Sc4Pd (I4/mmm); r2SCAN+rVV10; volume: 22 Å^3/atom
In2S3 (R-3c); r2SCAN meta-GGA; κL along a at 300 K (BTE, r2SCAN): 3.50 W m⁻¹ K⁻¹; r2SCAN lattice thermal conductivity κL in the b direction at 300 K from the phonon Boltzmann equation: 3.50 W m⁻¹ K⁻¹; lattice contribution to the c-axis thermal conductivity at 300 K from Boltzmann transport theory at the r2SCAN level: 4.45 W m⁻¹ K⁻¹; Λ at κ_cum/κL = 0.5 (r2SCAN phonon BTE, 300 K): 62.8 nm; κL (avg., isotopically pure, 300 K, r2SCAN-BTE): 3.82 W m⁻¹ K⁻¹; 4-phonon to total scattering rate ratio for heat-carrying modes (phonon BTE, r2SCAN, 300 K): 7.4 %
CsHgScSe3 (P3m1); HSEsol, of the electrons alone, at long wavelengths; birefringence: 0.139; refraction index: 2.528
hübnerite (MnWO4); r2SCAN+U with the gap of HSE06, with independent particles; thin-film extinction coefficient (k) at λ = 193 nm: 1.17; real part of the film's complex refractive index at 193 nm: 2.28
Ge4S5 (I4/m); r2SCAN+rVV10; plasma frequency along the a axis: 3.59 eV; intraband plasma frequency for b-axis polarisation: 3.59 eV; plasma frequency for light polarized along c: 5.37 eV; largest plasma energy ħω_p along any direction: 5.37 eV
LaGdCuTiO6 (P1); derived from displacements and Berry phases for the dielectric response (r2SCAN+U); mean polar phonon frequency: 113 cm-1
Zn3InAsSe3 (Pmm2), temperature: 300; Boltzmann equation in r2SCAN; r²SCAN-calculated mean κph at 300 K: 10.6 W m⁻¹ K⁻¹; minimum over directions of the lattice thermal conductivity κl at 300 K from r2SCAN Boltzmann transport: 9.72 W m⁻¹ K⁻¹; max-to-min anisotropy ratio of the phonon thermal conductivity at 300 K from r²SCAN BTE calculations: 1.16; mean fractional phonon linewidth at T = 300 K from r²SCAN Boltzmann transport calculations: 1.19 %; fraction of the phonon thermal conductivity carried by interband tunneling at 300 K (r2SCAN BTE): 1.01 %
NaCa2GdFe4Ti8O24 (Pmm2); HSE06, on the structure from r2SCAN+U; high-frequency dielectric constant ε∞: 5.44
Rb2TlBi3 (P-3m1); r2SCAN+rVV10; magnetic moment per atom: 0.0 Bohr magnetons per atom
KVO3 (C2/c); r2SCAN+rVV10; formation enthalpy: -2.5 eV atom⁻¹; vs experimental value: KVO3 (orthorhombic, Pbcm): formation enthalpy -1170 kJ/mol
HgCd2ZnSb4 (P21), temperature: 300; r2SCAN meta-GGA; lattice contribution to the c-axis thermal conductivity at 300 K from Boltzmann transport theory at the r2SCAN level: 0.34 W m⁻¹ K⁻¹
BaTe2O4F2·H2O (C2/c); r2SCAN+rVV10; volume: 14 Å^3/atom
Cd4SbP3 (P21), (102)-oriented surface; r2SCAN+rVV10; surface formation energy: 0.7 J m-2
Ba2WO5 (Pnma); HSE06, of the electrons alone, at long wavelengths; birefringence: 0.078; refraction index: 1.985
brannerite-type MnV2O6 (C2/m); r2SCAN+U; theoretical E_gap: 1.3 eV; vs experimental value: band gap 1.31 eV (powder, diffuse reflectance)
Hf3Be4C5 (R-3m); r2SCAN meta-GGA; density: 8.98 g/cm^3; energy relative to the most stable decomposition products: 43 meV/atom; cohesive energy: 6.67 eV atom⁻¹; electronic density of states at the Fermi level N(EF): 0.08 per eV per atom
Tc2GaAlGeSi (P4mm), (110)-oriented surface; r2SCAN meta-GGA; surface formation energy: 2.0 J m-2
AlBAs2 (I-42d); HSE06 hybrid DFT; theoretical minimum direct band gap: 1.46 eV; theoretical electronic band gap Eg with SOC included: 1.36 eV
Bi(IO3)(SO4) (P21/c); r2SCAN meta-GGA; G: 32 GPa; E: 75 GPa
ScVCrGa (F-43m); r2SCAN meta-GGA; formation enthalpy: -0.2 eV atom⁻¹
hexagonal GeO2; B3LYP, of the electrons alone, at long wavelengths; birefringence: 0.022; refraction index: 1.663; vs experimental value: size of the birefringence 0.04 (hexagonal), refractive index 1.708 (crystalline, 4-coordinated Ge, at 589 nm, mean over crystal directions if anisotropic)
SnGeSe2 (R3m); HSE06+D3; formation enthalpy: -0.3 eV atom⁻¹
ScFeCo4ZnGa (I41md); DFT (PBEsol); compression modulus: 186 GPa
B3 BeTe, temperature: 300; r2SCAN+rVV10; lattice contribution to the c-axis thermal conductivity at 300 K from Boltzmann transport theory at the r2SCAN level: 83.51 W m⁻¹ K⁻¹